Compound & Symmetry & Case & experiment & Functional & Remark & Result \\
\hline
trigonal La$_2$CF & P$\bar{3}$m1, no. 164 & - & - & DFT-r2SCAN & - & energy above the convex hull of competing phases 24 meV/atom; density of states at the Fermi energy 0.42 per eV per atom \\
cubic RuCuBe$_2$ & Fm$\bar{3}$m, no. 225 & - & - & DFT-r2SCAN & - & net spin moment 0.00 μ_B/atom \\
cubic Th$_3$HgC & Pm$\bar{3}$m, no. 221 & wavelength: 450, thickness: 10 & - & PBEsol, from the optical spectrum & - & Drude plasma frequency 4.74 eV \\
orthorhombic K$_2$AlBiH$_2$ & Imm2, no. 44 & - & - & G0W0@r2SCAN (with r2SCAN's spin-orbit coupling added) & - & calculated minimum direct band gap (G0W0+SOC) 2.04 eV; calculated G₀W₀+SOC gap difference E$_g$(direct) − E$_g$(fundamental) 0.00 eV \\
hexagonal RbLiTe & P6$_3$/mmc, no. 194 & - & - & DFT-HSE06 & - & net spin moment 0.00 μ_B/atom \\
NaLi3(BF4)4 & P2/m & - & - & DFT-PBEsol & - & net spin moment 0.00 μ_B/atom \\
hexagonal In$_3$PO$_4$ & P6$_3$, no. 173 & - & - & an independent-particle absorption spectrum (r2SCAN+rVV10, shifted to HSE06's gap) & - & double refraction for 589 nm light 0.834; index of refraction at 589 nm 3.15; calculated blueshift of the optical absorption onset from the electronic band gap 1.01 eV \\
Na3Mg & Pm-3m & - & - & DFT-r2SCAN & - & net spin moment 0.00 μ_B/atom \\
moëloite (Pb$_6$Sb$_6$S$_{17}$) & - & - & - & r2SCAN, of the electrons alone, at long wavelengths & - & refr. index 3.212; birefringence 0.541 \\
rhombohedral AlO(OH) & R3m, no. 160 & - & - & r2SCAN, at 0 K, by one route & - & P$_{sp}$ 41.8 μC/cm2 \\
K2NaAlF6 & Fm-3m & - & - & the Bethe-Salpeter equation (on r2SCAN's bands) & - & lowest singlet exciton binding energy from the Bethe–Salpeter equation 1.730 eV; energy offset ΔE of the lowest optically bright exciton from the lowest singlet state 452 meV; first bright exciton's total oscillator strength 13.79 per nm³; singlet–triplet energy gap ΔE$_{ST}$ 237.6 meV \\
cubic Th$_3$CdN & Pm$\bar{3}$m, no. 221 & - & - & phonons alone in PBEsol, at 300 K & - & electron mean free path at 300 K 5.5 nm \\
orthorhombic MoMnB2 & Amm2, #38 & - & - & DFT-PBEsol & - & full-QHA α$_V$/3 at 300 K (PBEsol) 5.2 ×10⁻⁶ K⁻¹; PBEsol percentage of the other modes' thermal expansion cancelled at 300 K by phonons that stiffen on expansion 0.0 % \\
tetragonal LiCu$_2$P$_2$ & I4/mmm, no. 139 & - & - & DFT-r2SCAN & - & formation energy -0.39 eV per atom \\
ZrCuSn2 & P4/nmm & - & - & DFT-r2SCAN & - & calculated electronic band gap 0.00 eV \\
β-NaGaO$_2$ & - & - & volume 13.12 Å³/atom (diffraction) & DFT-HSE06 & - & volume per atom 13.2 Å³/atom \\
rhombohedral In$_2$Zr(BO$_3$)$_2$ & R$\bar{3}$, no. 148 & - & - & DFT-HSE06 & - & volume per atom 16.0 Å³/atom \\
NiAs-type PtBi & P63/mmc & - & - & DFT-r2SCAN & - & volumetric mass density 14.58 g/cm3; energy above the convex hull of competing phases -54 meV/atom; atomization energy per atom 4.26 eV per atom; density of states at the Fermi energy 0.44 per eV per atom \\
tetragonal CuBe$_2$AlB$_2$ & P$\bar{4}$m2, no. 115 & - & - & phonons alone in r2SCAN, at 300 K & - & electronic mean free path ℓ at T = 300 K calculated with r²SCAN 12.6 nm \\
monoclinic Sr(SCN)$_2$ & C2/m, no. 12 & - & - & DFT-r2SCAN & - & formation energy -0.52 eV per atom \\
NaMgAlF6 & Imma & - & - & DFT-r2SCAN & without LO-TO splitting & highest-frequency Γ mode without LO–TO splitting 654 cm^-1 \\
C15 LaPt$_2$ & Fd$\bar{3}$m, no. 227 & - & - & DFT-r2SCAN & - & resistivity ρ at 300 K 27.9 uOhm cm \\
rhombohedral Tl$_5$BiGe$_2$I$_{12}$ & R3, no. 146 & - & - & HSE06 with spin-orbit coupling & - & bandgap calculated using HSE06 with SOC 1.80 eV; spin splitting at the top of the valence band with the HSE06 hybrid functional 7 meV; HSE06 Rashba coefficient α$_R$ at the VBM 0.11 eV Å; HSE06 share of the spin texture along one axis near the VBM 78 %; overall single-axis fraction of the VBM spin texture (HSE06) 75 %; spin splitting at the bottom of the conduction band with the HSE06 hybrid functional 87 meV \\
orthorhombic ordered Ga$_{0.5}$Al$_{0.5}$N & Pmm2, no. 25 & - & - & a calculation of effective masses (r2SCAN on HSE06's structure, without spin-orbit coupling) & - & averaged hole mass from the r2SCAN meta-GGA 0.77 m₀; DOS effective mass of electrons m$_{de}$ 0.26 m₀; electron effective mass in the lightest direction 0.25 m₀; maximum directional electron effective mass 0.28 m₀; energy separation to the next conduction band at the CBM 0.48 eV; hole density-of-states effective mass 1.61 m₀ \\